First-principles data

At the PET-OMat-S (machine-learned potential) level, Hf$_2$NbGa$_2$ (P4/mbm) shows a formation energy of -0.4 eV per atom.

According to LDA, MgTiCl$_6$ (R$\bar{3}$) (remark: doubtful: it includes the strain energy of another functional's geometry) has a formation energy of -1.8 eV per atom.

According to B1WC, AgAuCdO$_2$ (C2/c) has a theoretical smallest direct gap of 1.034 eV.

At the r2SCAN level, ZnIn$_2$GeO$_6$ (R3) (under uniaxial strain of -2.4% in the [0001] direction, other dimensions fixed) shows an energy relative to the unstrained cell of 4.887 meV/atom and a uniaxial stress, positive in tension of -5.367 GPa.

At the r2SCAN level, CdHg2S2Se (Cmc21) (at 3 GPa) shows a volume of 26 Å³ per atom.

According to optB88-vdW, Ir8Ni3 (C2/m) (+1.5% uniaxial strain along [001], other dimensions held) has a density of states within about 0.4 eV of the Fermi level of 1.240 states/eV per atom.

According to SCAN+rVV10, CdSnO$_2$ (Pmm2) (4 GPa) has a mean electron effective mass of 0.30 electron masses.

At the r²SCAN+SOC level, AuSbAs (P2$_1$3) shows a density of states within about 0.4 eV of the Fermi level of 0.391 states/eV per atom.

According to N12, LaYNi$_2$Ge$_4$ (Amm2) has a theoretical band gap of 0.0 eV.

At the r2SCAN level, Mo$_2$Mn (I4/mmm) (remark: not the ground state) shows a density of states within about 0.2 eV of the Fermi level of 1.048 states/eV per atom, a mean Fermi velocity of 3.308 10⁵ m/s, a spin polarisation near the Fermi level of 41.67 % and a largest spin moment on one atom of 3.149 μB.

At the r²SCAN+D3(BJ) level, thiourea (CH$_4$N$_2$S) (Pnma) shows a mean electron effective mass of 1.45 electron masses.

According to r2SCAN, LaGdNi4Ga2 (P-6m2) has a net magnetic moment of 0.9 μB per atom.

At the PBEsol level, CaLaAuSSe2 (Cmcm) shows a mean electron effective mass of 0.21 electron masses.

At the r2SCAN level, CdZn4SeTe4 (Imm2) shows a mean electron effective mass of 0.11 electron masses.

According to rVV10, Ga$_2$B$_4$N$_3$As$_3$ (Amm2) has a volume of 16 Å³ per atom.

According to r2SCAN, MnFe$_3$Co$_3$Pt (Pmm2) has a net magnetic moment of 2.3 μB per atom.

At the r2SCAN level, Sr$_9$Cd$_4$Bi$_9$ (Pbam) shows a theoretical band gap of 0.0 eV.

At the r2SCAN level, Ca2PdCuP2 (P-6m2) (+2% biaxial strain in the (0001) plane, other dimensions held) shows a density of states within about 0.2 eV of the Fermi level of 0.255 states/eV per atom, an energy relative to the unstrained cell of 11.85 meV/atom and a mean in-plane stress, positive in tension of 4.851 GPa.

According to r2SCAN, Y4HfGe3O14 (R-3m) has a mean electron effective mass of 0.45 electron masses.

According to optB88-vdW, BaAg$_2$Bi$_4$ (Cmmm) has a theoretical band gap of 0.0 eV.

At the SOGGA11 level, Co$_3$Pt$_2$ (P$\bar{3}$m1) (biaxially strained by +0.75% in the (0001) plane) shows a theoretical band gap of 0.0 eV.

Experimentally, BiFeO3 (perovskite) has a saturation moment per atom of 0.01 μB (in a saturating field, 5 K, weak ferromagnetism of canted antiferromagnet, epitaxial film, SQUID magnetometry). At the r2SCAN level, rhombohedral bismuth ferrite (R3c) (biaxially strained by +2% in the (11$\bar{2}$0) plane) shows a net magnetic moment of 0.0 μB per atom.

At the HSE06 level, NiCo$_6$Ag (P4/mmm) shows a theoretical band gap of 0.0 eV.

According to AM05, Ca4TeSF4 (Cmmm) (+2.4% uniaxial strain along [010]) has an onset of strong absorption (10 per μm) of 3.071 eV, a reflectance at 589 nm of 16.95 %, a refractive index at 589 nm of 2.400, an extinction coefficient at 589 nm of 0.000, a refractive index at 193 nm of 1.516 and an extinction coefficient at 193 nm of 1.622.

At the PET-MAD-S 1.6 (machine-learned potential) level, ScAg$_2$O$_4$ (I4$_1$/a) shows a volume of 11 Å³ per atom.

According to r2SCAN, AgSb$_2$PSe$_2$ (I$\bar{4}$m2) has a formation energy of 0.1 eV per atom.

According to rev-vdW-DF2, Zn$_2$SbNi$_3$O$_8$ (R$\bar{3}$m) (remark: not the ground state) has a net magnetic moment of 0.4 μB per atom.

At the r2SCAN level, TiRhCu$_2$Ni$_2$ (Imm2) shows a volume of 12 Å³ per atom.

At the HSE06 level, AgMn$_2$GaSe$_4$ (I$\bar{4}$2m) (keeping the AgZn$_2$GaSe$_4$ lattice) shows a largest spin moment on one atom of 4.476 μB.

At the MACE-MPA-0 (machine-learned potential) level, Hf$_9$Co$_{11}$ (I4/m) shows a shear modulus (Hill average) of 47.72 GPa, a Young's modulus (Hill average) of 129.7 GPa, an elastic constant C11 of 220.5 GPa, an elastic constant C12 of 114.0 GPa, an elastic constant C13 of 120.1 GPa and an elastic constant C33 of 228.5 GPa.

When Cs2KTiF6 (Fm-3m) is measured, the volume is 18.93 Å³/atom (diffraction). According to PET-OMat-S (machine-learned potential), Cs$_2$KTiF$_6$ (Fm$\bar{3}$m) has a volume of 20 Å³ per atom.

According to EAM (force field), Fe$_2$PtPdNi$_4$ (P4/mmm) has a volume of 12 Å³ per atom.